We ran PW91 on 2H-SiC and found that its calculated band-gap energy is 2.34 eV. Experimentally, SiC (P63mc) has a band gap of 3.3 eV (2H).
When Sr₂CdTeO₆ (C2/m, no. 12) (at the lattice parameters of Sr₂MgTeO₆) is calculated with PBE0@PBE, the calculated band-gap energy is 4.61 eV. In experiments on unstrained Sr2CdTeO6 (P21/c), the band gap is 3.8 eV (powder, diffuse reflectance).
When lithium nickel fluoride (Li₂Ni₃F₈) (R-3m, no. 166) is calculated with rev-vdW-DF2, the mean atomic volume is 11.3 A^3/atom.
When europium iron arsenide (EuFe₂As₂) (I4/mmm, no. 139) is calculated with PBE, the ΔHf is -0.60 eV per atom.